{"formula": "Rb3Ni2Se4", "sg": "C2", "xc": "r²SCAN", "remark": "the magnetic order is undecided", "largest atomic moment [μB]": 0.40, "magnetisation [T]": 0.04, "size of the spin polarisation at Fermi level [%]": 100, "lead of parallel spins over the best other order [meV per magnetic atom]": 0.0}
{"formula": "Mn2PtAg", "sg": "P4/mmm", "xc": "r²SCAN", "largest atomic moment [μB]": 4.09, "magnetisation [T]": 0.00, "size of the spin polarisation at Fermi level [%]": 0.00, "lead of parallel spins over the best other order [meV per magnetic atom]": -173}
{"formula": "K2MnPt9Si5", "sg": "C2", "xc": "r²SCAN", "largest atomic moment [μB]": 4.24, "magnetisation [T]": 0.00, "size of the spin polarisation at Fermi level [%]": 0.00, "lead of parallel spins over the best other order [meV per magnetic atom]": -23}
{"formula": "CrGd₂Mo₂O₁₂", "sg": "Pba2", "xc": "r²SCAN", "remark": "the magnetic order is undecided", "largest atomic moment [μB]": 6.85, "magnetisation [T]": 0.00, "lead of parallel spins over the best other order [meV per magnetic atom]": 0.0}
{"formula": "Ge₂I₂₄Mn₁₃", "sg": "P3̄1c", "xc": "r²SCAN+U+rVV10", "remark": "the magnetic order is undecided", "largest atomic moment [μB]": 4.62, "magnetisation [T]": 0.00, "lead of parallel spins over the best other order [meV per magnetic atom]": -34}
{"formula": "CoGaMn₂", "sg": "Imm2", "xc": "r²SCAN", "remark": "the magnetic order is undecided", "largest atomic moment [μB]": 3.54, "magnetisation [T]": 0.00, "size of the spin polarisation at Fermi level [%]": 0.00, "lead of parallel spins over the best other order [meV per magnetic atom]": -98, "measured": "CoGaMn2 (F-43m): saturation moment per atom = 0.505 μB (polycrystal, SQUID magnetometry at 5 K in 5 T)"}
{"formula": "K₃S₄W", "sg": "Pnma", "xc": "r²SCAN", "largest atomic moment [μB]": 0.44, "magnetisation [T]": 0.00, "lead of parallel spins over the best other order [meV per magnetic atom]": -2}
{"formula": "Fe₆Sb₃Sn", "sg": "P6₃/m", "xc": "r²SCAN", "largest atomic moment [μB]": 2.89, "magnetisation [T]": 1.06, "size of the spin polarisation at Fermi level [%]": 41, "lead of parallel spins over the best other order [meV per magnetic atom]": 27}
{"formula": "CuNi₂Rh", "sg": "P4/mmm", "xc": "r²SCAN", "remark": "the magnetic order is undecided", "largest atomic moment [μB]": 0.91, "magnetisation [T]": 0.57, "size of the spin polarisation at Fermi level [%]": 39, "lead of parallel spins over the best other order [meV per magnetic atom]": 3}
{"formula": "AlB₄Mn₄", "sg": "Immm", "xc": "r²SCAN", "largest atomic moment [μB]": 2.40, "magnetisation [T]": 0.00, "size of the spin polarisation at Fermi level [%]": 0.00, "lead of parallel spins over the best other order [meV per magnetic atom]": -12}
{"formula": "CaMg₂Ni₉", "sg": "R3̄m", "xc": "r²SCAN", "largest atomic moment [μB]": 0.55, "magnetisation [T]": 0.29, "size of the spin polarisation at Fermi level [%]": 49, "lead of parallel spins over the best other order [meV per magnetic atom]": 18}
{"formula": "Ag₄AuO₃₂Ru₃S₈", "sg": "C2/m", "xc": "r²SCAN", "remark": "the magnetic order is undecided", "largest atomic moment [μB]": 0.81, "magnetisation [T]": 0.06, "lead of parallel spins over the best other order [meV per magnetic atom]": 0.0}
{"formula": "IrLaO₆Rb₃", "sg": "P6₃/mmc", "xc": "r²SCAN", "largest atomic moment [μB]": 1.12, "magnetisation [T]": 0.00, "lead of parallel spins over the best other order [meV per magnetic atom]": -12}
{"formula": "TiTa3S6", "sg": "P6322", "xc": "r²SCAN", "largest atomic moment [μB]": 0.80, "magnetisation [T]": 0.00, "lead of parallel spins over the best other order [meV per magnetic atom]": -63}
{"formula": "Bi₂CuO₄", "sg": "P1̄", "xc": "r²SCAN+U+rVV10", "largest atomic moment [μB]": 0.67, "magnetisation [T]": 0.00, "lead of parallel spins over the best other order [meV per magnetic atom]": -14, "measured": "Bi2CuO4 (P4/ncc): ordered moment = 0.93 μB (for Cu, 1.5 K, neutron powder diffraction)"}
{"formula": "Mn(AsF6)2", "sg": "R-3", "xc": "r²SCAN+U+rVV10", "remark": "the magnetic order is undecided", "largest atomic moment [μB]": 4.29, "magnetisation [T]": 0.00, "lead of parallel spins over the best other order [meV per magnetic atom]": -1}